Simulation summary

Task: estimate the r²SCAN+rVV10 result for Co₂ZnAs [Fm3̄m, cubic].
Answer: calculated band gap 0.00 eV

Task: estimate the PBE+U result for Sr2GdAu2 [Pnnm].
Answer: largest spin moment on one atom 7.010 μB

Task: estimate the GGA-PBEsol result for Y2InN3 [P-3m1].
Answer: volume 13.7 Å³/atom

Task: estimate the LDA result for ordered Sr₀.₅Ca₀.₅CO₃ [Pmc2₁, orthorhombic] (biaxial ε∥ = +2.25%, (001) plane) (remark: doubtful).
Answer: hole mass (harmonic mean over directions) 3.617 m_e

Q: What does r²SCAN give for LiSr2ReO6 [P4/mmm] (P4/mmm order with 67% unlike pairs)?
A: The volume is 12.2 Å³/atom.

Q: What does HSE06@PBE give for InAl₂Sb₃ [Imm2, orthorhombic]?
A: The calculated smallest direct gap is 1.493 eV.

Task: estimate the AM05 result for NaOH [R3m, rhombohedral].
Answer: volume 10.1 Å³/atom
Experimentally, NaOH (P21/m) has a volume of 10.98 Å³/atom (diffraction).

Task: estimate the GGA-PBE result for CsRbCl8 [Pc].
Answer: volume 34.1 Å³/atom